rhombohedral MgAl₇ (space group R3̄m, No. 166), (112̄0) face, d_slab = 7.2 Å / PET-MAD-S 1.6 (machine-learned potential) / specific surface energy: 0.98 J/m²
monoclinic ordered BeAl₁.₅Ga₀.₅O₄ (space group Pm, No. 6) / HSE / calculated max. energy gap near EF: 5.538 eV / calculated occupied-unoccupied gap: 5.538 eV
trigonal Ga₃PAs₂ (space group P3m1, No. 156), Se replacing As (Se_As) (site 3 of 4), doped with 8.33% selenium / DFT-LDA / calculated max. energy gap near EF: 0.569 eV / calculated occupied-unoccupied gap: 0.000 eV
PtCu2 (space group I4/mmm), (001) surface, 9.8 Å film / GGA-PBEsol / average nearest-neighbor distance ⟨dNN⟩: 2.536 angstrom / slab thickness between the outermost nuclei: 8.336 angstrom / shortest interatomic distance: 2.470 angstrom
KO₃Cl phase II (space group R3m, No. 160), neutral Cl-site vacancy (V_Cl), 45-atom simulation cell / PBE0@PBE / calculated occupied-unoccupied gap: 4.140 eV / cell spin magnetic moment: 1 μB / maximum atom-resolved spin moment: 0.269 μB
rhombohedral BaHfSbBi (space group R3m, No. 160), (112̄0) face, d_slab = 6.6 Å / GGA-PBE / average nearest-neighbor distance ⟨dNN⟩: 3.035 angstrom / slab thickness between the outermost nuclei: 5.272 angstrom / shortest interatomic distance: 2.872 angstrom
cassiterite (SnO₂), (100) face, d_slab = 11.9 Å / PBEsol+D3 / calculated direct gap Eg,dir: 1.305 eV [observed: bulk SnO2 (rutile, P42/mnm): band gap 3.5 eV]
BaCr2As2 (space group I4/mmm) / GGA-PBE (remark: not the ground state) / mean density of states in a window of roughly ±0.2 eV centred on EF: 0.707 states/eV per atom / degree of spin polarisation around EF: -23.10 % / maximum atom-resolved spin moment: 2.239 μB [observed: ordered moment 1.88 μB (for Cr, at 2 K, by neutron diffraction, on a powder)]
monoclinic ordered ZrSn₀.₅Ge₀.₅SiN₄ (space group Pm, No. 6) / GGA-PBE / mass density: 4.552 g/cm³ / average nearest-neighbor distance ⟨dNN⟩: 1.863 angstrom / a-axis lattice constant: 8.243 angstrom / unit cell dimension b: 3.207 angstrom / unit-cell parameter c: 8.337 angstrom / cell angle beta (conventional cell): 116.2 degrees
alpha-alane (AlH₃), (112̄0) face, d_slab = 4.5 Å / PBE0@PBE / valence band maximum below the vacuum level: 7.46 eV
monoclinic ZrO₂, (010) face, d_slab = 5.2 Å / GGA-PBEsol / electron affinity (EA): 1.58 eV [observed: ZrO2 (phase not stated): electron affinity 2.5 eV]
orthorhombic TaW (space group Cmme, No. 67), (010) face, d_slab = 11.5 Å / r²SCAN+rVV10 / mean density of states in a window of roughly ±0.2 eV centred on EF: 0.781 states/eV per atom